Computed values

## orthorhombic Pb2ZrHfO6 [#25], +2% biaxial strain in the (001) plane
r²SCAN results
remark: doubtful
orientationally averaged effective hole mass (harmonic average): 0.650 mₑ

## NbC [P63/mmc]
PET-MAD-S 1.6 (machine-learned potential) results
cell volume per atom: 12 Å³ per atom
experimental value: NbC (Fm-3m): volume = 11.16 Å³/atom (diffraction)

## PtCo3GeSi3 [Pm], +2.4% biaxial strain in the (001) plane, other dimensions held
vdW-DF-cx results
DOS at the Fermi level: 0.383 states/eV per atom

## SnSiP2 [R3m]
HSE06@PBE results
calculated band gap: 1.0 eV

## Mn2SiTeO7 [Cm]
RPBE results
calculated band gap: 1.1 eV

## Mg4As2Se [P4/mmm]
MACE-MPA-0 (machine-learned potential) results
remark: without LO-TO splitting
top zone-centre optical mode: 255 1/cm

## hexagonal Co6ZrSnGe5 [#187]
PET-OMat-S (machine-learned potential) results
lowest optical-branch frequency at the BZ center (negative for an imaginary mode): -107.0 1/cm

## MgPbO2, 2D form
HSE06 results
remark: doubtful
electron affinity (EA): 1.8 eV

## trigonal ZrSSe [#164]
optB88-vdW results
remark: without LO-TO splitting
top zone-centre optical mode: 318 1/cm

## monoclinic Ag3Cu2NiSn2 [#6], +1.5% biaxial strain in the (001) plane
PBEsol results
a: 5.016 Å
b-axis length: 4.540 Å
cell length c: 5.632 Å
density ρ: 9.668 g cm⁻³
mean nearest-neighbour distance: 2.703 Å
smallest first-neighbour distance of nickel: 2.618 Å

## monoclinic Mo2TeS3 [#8]
PBE+D3(BJ) results
a: 25.90 Å
b-axis length: 3.231 Å
cell length c: 5.559 Å
density ρ: 6.065 g cm⁻³
mean nearest-neighbour distance: 2.450 Å
angle β between the conventional lattice vectors a and c: 102.0 degrees

## trigonal SiGe [#164], -4.5% uniaxial strain along [0001]
WC results
calculated band gap: 0.0 eV
experimental value: Si0.5Ge0.5 (alloy, amorphous): optical gap = 1.45 eV (film, hydrogenated a-Si,Ge:H, about 50 at.% Ge, glow discharge, Tauc plot)

## rhombohedral RuCo [#166]
optB88-vdW results
remark: not the ground state
cell volume per atom: 12 Å³ per atom

## orthorhombic HfWO5 [#26], on the lattice of TiWO5
PBEsol results
calculated band gap: 3.0 eV

## defect chalcopyrite manganese thiogallate, spins alternating (101) planes
HSE06 results
calculated band gap: 3.4 eV
experimental value: MnGa2S4 (I-4): band gap = 3.47 eV (single crystal, in the basal plane, spectroscopic ellipsometry)

## trigonal Cd6S3Te2Se [#157]
revPBE+D3 results
E_f: -0.6 eV/atom

## Mg2SnGeO6 [R3], on the lattice of Mg2TiGeO6
revPBE results
calculated direct gap E_g,dir: 3.489 eV

## Sb6SSe4Te4, 2D form
PBEsol results
remark: doubtful
E_vac − E_VBM: 5.3 eV

## LaLuAl2O6 [Pmma], Pmma order with 67% unlike pairs
vdW-DF-C09 results
remark: doubtful: it includes the strain energy of another functional's geometry
relative energy E_rel (reference: Imm2 ordering): 10.41 meV per atom

## tetragonal KSnO3 [#99]
PBEsol results
a: 3.756 Å
cell length c: 5.871 Å
density ρ: 4.127 g cm⁻³
mean nearest-neighbour distance: 2.154 Å

## hexagonal Co2RhNiP2 [#189]
PBE results
cell volume per atom: 12 Å³ per atom

## orthorhombic Mg2ScNbO6 [#25]
r²SCAN results
calculated direct gap E_g,dir: 3.286 eV

## Ta2PbS6, 2D form
LDA results
calculated band gap: 0.0 eV

## orthorhombic VMo2Si6 [#69]
MACE-MPA-0 (machine-learned potential) results
cell volume per atom: 13 Å³ per atom